Computed values

PET-MAD-S 1.6 (machine-learned potential) predicts that Cu2CaSeS in C2/m has a shear modulus (Hill average) of 33.56 GPa, a Young's modulus (Hill average) of 87.09 GPa, a highest zone-centre vibration of the computed cell of 287.9 cm⁻¹, an energy of mixing from CaCu2S2 and CaCu2Se2 in the P-3m1 structure of 4.748 meV/atom, a Poisson's ratio (Hill average) of 0.298 and a longitudinal speed of sound in a polycrystal of 4.809 km/s.
PBEsol+DMFT gives Ni3CoScMg in R3m a largest lasting moment of a d shell in the paramagnet of 0.600 μB, a largest instantaneous moment of a d shell of 1.474 μB and a mass enhancement of the quasiparticles of 1.671.
DFT (r2SCAN) predicts that Al6Ga3ZrHf2 in Fmmm (at 4 GPa) (remark: without LO-TO splitting) has a highest zone-center phonon of 359 cm-1.
DFT-PBEsol gives Ba2ZrSnO6 in P4/mmm a formation energy of -2.9 eV/atom.
DFT-PBEsol predicts that AlPtTi in P63/mmc has a formation energy of -0.9 eV/atom.
HISS gives CaTi2O4-type magnesium aluminate a theoretical smallest direct gap of 8.491 eV.
DFT-PBEsol predicts that In3Co2Nb3 in P-62m (remark: without LO-TO splitting) has a highest zone-center phonon of 215 cm-1.
DFT (r2SCAN) gives HfCs2Cl4Br2 in C2/m (+1% biaxial strain in the (100) plane) a static dielectric constant of 7.
hybrid DFT (HSE06) gives CuRu4Ti3 in Pmmm a density of states within about 0.2 eV of the Fermi level of 0.433 states/eV per atom.
DFT-PBEsol gives Bi2Au3La3SbH3 in R3 a lowest optical phonon at the zone centre (negative if imaginary) of 40.47 cm⁻¹.
hybrid DFT (HSE06) predicts that ordered CdS0.2Te0.8 in I-4 (+2.25% shear strain between [001] and [110]) has a theoretical smallest direct gap of 1.489 eV, an energy relative to the unstrained cell of 1.129 meV/atom and a shear stress of 0.486 GPa.
hybrid DFT (HSE06) predicts that K4GaI5 in I4 has a theoretical smallest direct gap of 3.888 eV and a hole mass (harmonic mean over directions) of 1.133 m_e.
hybrid DFT (HSE06) predicts that lutetium pyrosilicate in Fd-3m has a theoretical smallest direct gap of 7.203 eV. Experiment gives Lu2Si2O7 (C2/m) an optical gap of 7.15 eV (10 K, exciton peak in synchrotron VUV luminescence excitation).
DFT (r2SCAN) gives TlCs3Cl4 in I4/mmm an electron effective mass of 0.83 m_e.
hybrid DFT (HSE06) gives Nb4MoN5 in P-6m2 a density of states within about 0.2 eV of the Fermi level of 0.165 states/eV per atom, a shear modulus (Hill average) of 242.6 GPa, a Young's modulus (Hill average) of 594.3 GPa, an elastic constant C11 of 663.4 GPa, an elastic constant C12 of 200.8 GPa and an elastic constant C13 of 168.3 GPa.
LDA (VWN) predicts that Rh2B3 in P63/mmc has a density of states within about 0.2 eV of the Fermi level of 0.434 states/eV per atom.
DFT (LDA) gives Al4InAs4Sb in R3m a volume of 24 Å³/atom.
revM06 gives Al2S2Se in I41md a volume of 24 Å³/atom.
hybrid DFT (HSE06) gives HgCd5Se6 in P3m1 a theoretical smallest direct gap of 1.052 eV.
r2SCAN+rVV10 predicts that CoTi3Zr3Se2 in P-62m has a volume of 17 Å³/atom.
M06-HF gives YbCs2Cl4 in I4/mmm (at 1.5 GPa) (remark: 4f levels left out) a theoretical smallest direct gap of 10.93 eV.
DFT (r2SCAN) predicts that AlIn3P2Sb2 in Pmm2 (on the lattice of In3AlP2As2) has a mean distance to the nearest neighbour of 2.515 Å and a mean distance from the Sb site to its 4 nearest neighbours of 2.650 Å.
DFT-PBEsol predicts that ordered AlSe0.5S0.5 in Pmn21 has a lowest optical phonon at the zone centre (negative if imaginary) of 58.59 cm⁻¹, a mean electronic relative permittivity of 6.550, a mean lattice thermal conductivity at 300 K of 8.171 W/(m K), a mean lattice thermal conductivity at 300 K with a single isotope of each element of 8.370 W/(m K) and a long-wavelength refractive index (mean over directions) of 2.559.
r2SCAN+SOC gives SrRuIrGa2 in I-4m2 a volume of 19 Å³/atom.
DFT (LDA) predicts that Pt4TeS3Se4 in Cm (remark: doubtful: it includes the strain energy of another functional's geometry) has an energy of mixing from PtSSe and PtTeSe in the P2/m structure of 17.49 meV/atom.
DFT-PBEsol gives Ga3In2P4As in Imm2 (remark: doubtful) a static dielectric constant of 14.
DFT (r2SCAN) gives MgHg2Se3 in Cmc21 a hole mass (harmonic mean over directions) of 0.229 m_e and a highest zone-centre vibration of the computed cell of 279.5 cm⁻¹.
DFT-PBEsol predicts that CdZn3O4 in P-4m2 (-1% uniaxial strain along [001]) has an energy relative to the unstrained cell of 0.188 meV/atom and a uniaxial stress, positive in tension of -0.463 GPa.
DFT-PBEsol gives Co5Nb in P-62m a formation energy of -0.1 eV/atom.
DFT (r2SCAN) predicts that LN-type zinc metatitanate (-1.6% uniaxial strain along [1-100]) has a lowest optical phonon at the zone centre (negative if imaginary) of 128.8 cm⁻¹, a mean electronic relative permittivity of 5.508 and a long-wavelength refractive index (mean over directions) of 2.347.
MACE-MPA-0 (machine-learned potential) gives AlIr in Pm a volume of 14 Å³/atom.
MS-PBEl gives Ir5Ta3 in Amm2 a density of states within about 0.2 eV of the Fermi level of 0.522 states/eV per atom.